## chalcopyrite CuAlTe₂, +1.6% uniaxial strain along [100]
PBEsol results
average volume per atom: 27.0 Å3/atom

## CaCoOS in Cmc21
PBEsol+DMFT results
largest paramagnetic-state d-shell local moment at long times: 2.782 Bohr magnetons
largest instantaneous d-shell magnetic moment: 2.826 Bohr magnetons

## YCoIn₅ in P4/mmm, #123, +0.8% uniaxial strain along [001]
LDA results
density of states N(E) averaged over approximately EF ± 0.2 eV: 0.332 states/eV per atom
strain energy Es: 0.467 meV atom⁻¹
uniaxial stress σ (positive in tension): 0.925 GPa

## Ta₂B in I4/mcm, #140, +4.5% biaxial strain in the (001) plane, other dimensions held
r²SCAN results
optical reflectivity at a wavelength of 589 nm: 50.41 %
refractive index n (λ = 589 nm): 4.037
optical constant k at λ = 589 nm: 2.682
refractive index n (λ = 193 nm): 2.494
optical constant k at λ = 193 nm: 2.192

## AgGaSe₂ in P4̄m2, #115
PET-OMat-S (machine-learned potential) results
average volume per atom: 25.8 Å3/atom
experiment: AgGaSe2 (I-42d): volume = 24.26 Å³/atom (diffraction)

## La₂Pd₄P₃ in I4̄m2, #119
optB86b-vdW results
remark: doubtful: it includes the strain energy of another functional's geometry
enthalpy of formation: -1.11 eV per atom

## Mg₄GaPb in R3̄m, #166
MACE-MPA-0 (machine-learned potential) results
average volume per atom: 25.0 Å3/atom

## PbMgF4 in Cmcm
r²SCAN results
enthalpy of formation: -3.21 eV per atom

## AuInGeS₄ in I4̄, #82
GAM results
calculated E_gap: 1.26 eV

## ScAuSn in P6̄2m, #189
PET-MAD-S 1.6 (machine-learned potential) results
average volume per atom: 21.0 Å3/atom
experiment: ScAuSn (F-43m): volume = 22.04 Å³/atom (diffraction)

## Al₈N₂AsP₃Sb₂ in C2, #5
PBEsol results
calculated E_gap: 0.69 eV

## VNbTaO₆ in P4₂nm, #102, spins ferromagnetic
rSCAN results
remark: doubtful: the gap is so narrow that the bands may be crossed or inverted
calculated E_gap: 0.03 eV

## SrGaBi₂ in P4/mmm, #123
HSE06 results
average volume per atom: 29.6 Å3/atom

## MgMoN2 in P63/mmc
PBEsol results
average volume per atom: 9.5 Å3/atom
experiment: volume = 9.68 Å³/atom (298 K, diffraction)

## Ni₂SiO₄ in Fd3̄m, #227, +3% biaxial strain in the (001) plane, other dimensions held
HSE06 results
largest atomic spin magnetic moment: 1.728 Bohr magnetons
experiment: Ni2SiO4 (Pnma): ordered moment = 2.08 μB (for Ni, the larger of two sites' moments, at 2 K, by neutron diffraction, on a powder)

## Nb3MnFe2 in P4/mmm
r²SCAN results
average volume per atom: 14.4 Å3/atom

## HfTi₅C₄ in P3m1, #156
r2SCAN+D3(BJ)-ATM results
enthalpy of formation: -0.85 eV per atom

## CsZnCoH₆ in P312, #149
PBEsol results
average volume per atom: 11.8 Å3/atom

## V₃NiO₈ in Cm, #8
r2SCAN+rVV10 results
average volume per atom: 11.1 Å3/atom

## MoCrSb₄ in Cm, #8, +2.4% biaxial strain in the (001) plane, other dimensions held
PBEsol+DMFT results
largest paramagnetic-state d-shell local moment at long times: 3.036 Bohr magnetons
largest instantaneous d-shell magnetic moment: 3.409 Bohr magnetons

## TiMoReSe₆ in Cm, #8, on the lattice of TiMoReS6
r2SCAN+rVV10 results
density of states N(E) averaged over approximately EF ± 0.2 eV: 0.266 states/eV per atom

## Fe₅CoPt₄ in Cmmm, #65
EAM (force field) results
compression modulus: 193 GPa

## Cd₃ZnSeTe₃ in P3m1, #156
Stillinger-Weber (force field) results
lowest Γ-point phonon frequency excluding acoustic modes (imaginary reported as negative): 38.13 cm⁻¹

## MnFe₂Ni₈ in C2/m, #12
PBEsol results
average volume per atom: 10.7 Å3/atom